## MnNiCoPd (P4mm, #99)
WC results
calculated VBM–CBM gap: 0.0 eV

## In3AlGa2P6 (P31m)
GW (G₀W₀@PBE) results
calculated VBM–CBM gap: 1.7 eV

## InGaSSe (R3m, #160)
GW (G₀W₀@PBE) results
calculated VBM–CBM gap: 1.6 eV

## CaLaSn6 (P4/mmm, #123), (110) plane strained biaxially by +2%, remaining dimensions unchanged
GGA-PBEsol results
calculated VBM–CBM gap: 0.0 eV

## B1 calcium sulfide
HSE06@PBE results
calculated VBM–CBM gap: 3.6 eV
experiment: band gap = 4.4 eV

## Tl3NbSe4 (I-43m, #217), ε_biax = +2% in the (110) plane
GGA-PBE results
calculated VBM–CBM gap: 2.0 eV

## NbPtS4 (P2/m), at 1 GPa
r2SCAN+rVV10 results
calculated VBM–CBM gap: 0.0 eV

## MgCd2PAs (P3m1, #156), uniaxial [11-20] strain of +3.6%
GGA-PBE results
calculated VBM–CBM gap: 0.0 eV

## PbSc2Te4, nanosheet
GGA-PBEsol results
calculated VBM–CBM gap: 0.7 eV

## magnesite (MgCO3) (R-3c), +3% biaxial strain in the (0001) plane, other dimensions held
GGA-PBE results
calculated VBM–CBM gap: 5.0 eV

## Li2ScTaS4 (P2/m), on the lattice of Li2ScTaSe4
GGA-PBEsol results
calculated VBM–CBM gap: 0.0 eV

## CdZnSe2 (Cm, #8), ε_biax = -1.6% in the (001) plane
HSE06@PBE results
calculated VBM–CBM gap: 1.8 eV
experiment: unstrained CdZnSe2 (alloy, F-43m): band gap = 2.1 eV (experimental value quoted from Adachi's 2009 compilation)

## cubic strontium stannate (Pm-3m, #221), 2.5 GPa
GGA-PBEsol results
calculated VBM–CBM gap: 1.6 eV
experiment: SrSnO3 (perovskite, Pnma) at ambient pressure: optical gap = 4.06 eV

## SiGeO4 (Cmmm, #65), lattice parameters set to TiGeO4 values
PBE+U results
calculated VBM–CBM gap: 0.5 eV

## Pd2TeSeS2 (Pc, #7), uniaxial [001] strain of +2.4%
HSE results
calculated VBM–CBM gap: 1.3 eV

## InNbO2S2 (P2_1, #4)
GGA-PBEsol results
calculated VBM–CBM gap: 1.5 eV

## ZrNbN2 (R-3m, #166)
GGA-PBEsol results
calculated VBM–CBM gap: 0.0 eV

## SnSi7 (Pm)
B3PW91 results
calculated VBM–CBM gap: 1.0 eV

## In7P5As2 (Imm2), Imm2 order with 48% unlike pairs
SCAN results
calculated VBM–CBM gap: 0.7 eV

## BaPbTi2O6 (Pmm2, #25)
PBE0 results
calculated VBM–CBM gap: 4.3 eV

## NiCo2Ge2 (P3m1, #156)
GGA-PBEsol results
calculated VBM–CBM gap: 0.0 eV

## Ba2F3Cl (R3m, #160), lattice parameters set to Sr2F3Cl values
GGA-PBEsol results
calculated VBM–CBM gap: 6.0 eV

## Pb3HgSnS5 (I4mm, #107), 4 GPa
vdW-DF-cx results
calculated VBM–CBM gap: 0.0 eV

## Ge3Si2 (R-3m)
HSEsol results
calculated VBM–CBM gap: 0.9 eV
experiment: Si0.4Ge0.6 (alloy, amorphous): optical gap = 1.41 eV (film, hydrogenated alloy)